DFT results

At the MACE-MPA-0 (machine-learned potential) level, Ge2PbC3 [P3m1] (-0.75% [0001] uniaxial strain) (remark: doubtful: it relaxed to a cell whose proportions differ from the given one's by over 8%) shows a volume of 15 Å³/atom. At the PET-MAD-S 1.6 (machine-learned potential) level, α-cristobalite SiO2 [P4_32_12] shows a volume of 14 Å³/atom. Experimentally, SiO2 (P43212) has a volume of 14.27 Å³/atom (296 K, diffraction). At the DFT-PBEsol level, NaSnS2 [R-3m] shows a volume of 22 Å³/atom. At the PBE+D3(BJ) level, ordered TaPtS0.5Se3.5 [Pm] shows a volume of 21 Å³/atom. At the MEAM (force field) level, Fe4Ni3 [Immm] (biaxially strained by -1.2% in the (001) plane) shows a volume of 11 Å³/atom. According to MACE-MPA-0 (machine-learned potential), CsSrClI2 [P4/mmm] has a volume of 48 Å³/atom. At the DFT-PBE level, fcc Ru shows a volume of 14 Å³/atom. Experimentally, Ru (P63/mmc) has a volume of 13.55 Å³/atom (diffraction). According to r2SCAN+SOC, zincblende SiC has a volume of 10 Å³/atom. Measurements on it find a volume of 10.35 Å³/atom (diffraction).